First-principles data

PBEsol predicts that ordered Si0.5Ge0.2Sn0.3 in Cm has a lattice constant a of 21.41 angstrom, a unit cell dimension b of 4.078 angstrom, a lattice constant c of 5.755 angstrom, a density of 4.400 g cm⁻³, a nearest-neighbor distance averaged over all atoms of 2.449 angstrom and a lattice parameter β (conventional cell) of 105.4 degrees.
PBE predicts that NaAgClBr in R3m (remark: without LO-TO splitting) has a highest optical phonon frequency at Γ of 156 cm⁻¹.
PBE+D3 gives K2AuP in Cmcm a volume per atom of 27.9 Å³ per atom. Experiment gives K2AuP (Cmcm) a volume of 27.90 Å³/atom (diffraction).
PBE predicts that ordered Hf0.25Ti0.75O2 in C2/m (biaxially strained by +3.6% in the (001) plane) has a lattice constant a of 9.724 angstrom, a unit cell dimension b of 6.311 angstrom, a lattice constant c of 4.514 angstrom, a density of 5.396 g cm⁻³, a nearest-neighbor distance averaged over all atoms of 2.010 angstrom and a distance from titanium to the closest atom in its first coordination shell of 1.989 angstrom.
EAM (force field) gives NiAl5 in R-3c (remark: without LO-TO splitting) a highest optical phonon frequency at Γ of 400 cm⁻¹.
PBE predicts that manganese disulfide in Pa-3 has a net spin moment of 0.33 μ_B/atom.
PBE predicts that TaWMo2P4 in P3m1 (remark: doubtful: it includes the strain energy of another functional's geometry) has an enthalpy of formation of 0.01 eV atom⁻¹.
PET-OMat-S (machine-learned potential) gives CsGeI2Br in Pmm2 a volume per atom of 40.8 Å³ per atom.
RPBE predicts that a nanosheet of germanium selenide (+3% in-plane biaxial strain) (remark: doubtful: it relaxed to a cell whose proportions differ from the given one's by over 8%; without LO-TO splitting) has a highest optical phonon frequency at Γ of 238 cm⁻¹.
r²SCAN gives dhcp palladium in P63/mmc (biaxially strained by +2% in the (0001) plane) a near-Fermi-level density of states (DOS, window half-width ≈ 0.2 eV) of 2.220 states/eV per atom and an average electron speed at the Fermi level of 2.158 10⁵ m/s.
PBEsol predicts that perovskite KZnF3 in Pm-3m (+2% uniaxial strain along [001], other dimensions held) has an electron effective mass of 0.44 m_e.
GFN1-xTB (tight binding) gives Al3P2As in P3m1 (remark: without LO-TO splitting) a highest optical phonon frequency at Γ of 414 cm⁻¹.
PBE gives H2NiSeO5 in C2/c a maximum atom-resolved spin moment of 1.631 μ_B.
SevenNet-l3i5 (machine-learned potential) gives InGaTeSe in Ima2 a volume per atom of 29.5 Å³ per atom.
LDA predicts that HfZrSi2O8 in Amm2 (external pressure of 3 GPa) has a calculated bandgap of 2.51 eV.
PET-OMat-S+D3(BJ) (machine-learned potential) gives LiGaSe2 in Ama2 an enthalpy of formation of -0.86 eV atom⁻¹.
PET-OMAD-S (machine-learned potential) predicts that K2As4S7 in C2/c has a bulk modulus B of 19 GPa.
PBE+U predicts that Ca3Mn2InO8 in Pmm2 has a net spin moment of 0.50 μ_B/atom.
PET-OMAD-S (machine-learned potential) predicts that Ba3HfZr2O9 in Cmmm (biaxially strained by +1.5% in the (001) plane) has a total energy per atom referenced to zero strain of 6.828 meV per atom and an avg. in-plane stress (+ = tension) of 4.847 GPa.
PBE gives LaScSi2O7 in C2 (biaxially strained by +1.6% in the (010) plane) a hole effective mass (harmonic mean over directions) of 2.546 m_e, a total energy per atom referenced to zero strain of 4.509 meV per atom and an avg. in-plane stress (+ = tension) of 3.611 GPa.
r²SCAN gives CsAuSe in Cmcm a lowest ω_opt(Γ) (< 0 if imaginary) of 12.66 cm⁻¹.
r²SCAN gives Ge3N4 in P31c (-1.6% biaxial strain in the (0001) plane) a total energy per atom referenced to zero strain of 7.549 meV per atom and an avg. in-plane stress (+ = tension) of -6.150 GPa.
PBE0@PBE predicts that hafnium disulfide in P21/c has a calculated lowest direct bandgap of 2.790 eV.
LDA gives PbGe3 in P3m1 (on the lattice of SnGe3) a near-Fermi-level density of states (DOS, window half-width ≈ 0.2 eV) of 0.161 states/eV per atom.
RPBE gives a sheet of Sb2SeTe2 an ionization potential of 4.94 eV.
SCAN gives TaNb2C3 in R32 (uniaxial strain ∥ [0001]: +1.5%) a near-Fermi-level density of states (DOS, window half-width ≈ 0.2 eV) of 0.764 states/eV per atom.
PET-OMat-S (machine-learned potential) predicts that AgIn4 in I4/mmm (remark: doubtful: it relaxed to a cell whose proportions differ from the given one's by over 8%) has a shear modulus (VRH average) of 5.26 GPa, an isotropic Young's modulus in the Voigt–Reuss–Hill (VRH) scheme of 15.06 GPa, a C11 of 52.13 GPa, a C12 of 29.39 GPa, a C13 of 30.24 GPa and a C33 of 48.75 GPa.
HSEsol predicts that a nanosheet of bismuth chloride has a calculated lowest direct bandgap of 4.313 eV.
PBE predicts that ordered AgCl0.5Br0.5 in R-3m (biaxially strained by +1.5% in the (0001) plane) has a volume per atom of 23.6 Å³ per atom.
PBE+D3 predicts that indium nitride has a bulk modulus B of 125 GPa. When it is measured, the bulk modulus is 125.5 GPa (powder, x-ray diffraction in a diamond-anvil cell).
r²SCAN gives ordered Si0.5Ge0.5 in P63mc (biaxially strained by -4.5% in the (0001) plane) a volume per atom of 19.9 Å³ per atom.
PBEsol predicts that cubic perovskite calcium titanate has a Poisson's ratio from the Hill-averaged bulk and shear moduli of 0.255, an isotropic aggregate VP of 9.210 km/s, a transverse wave speed cT in a polycrystalline solid of 5.281 km/s and a Debye temperature derived from elastic moduli of 776.9 K. Experimentally, CaTiO3 (orthorhombic, Pnma) has a transverse speed of sound of 5.07 km/s (polycrystal). Experimentally, CaTiO3 (perovskite, Pnma) has a Poisson's ratio of 0.25, a longitudinal speed of sound of 8.84 km/s (isotropic aggregate) and a Debye temperature of 750 K (from elastic constants, from room-temperature mean sound velocity).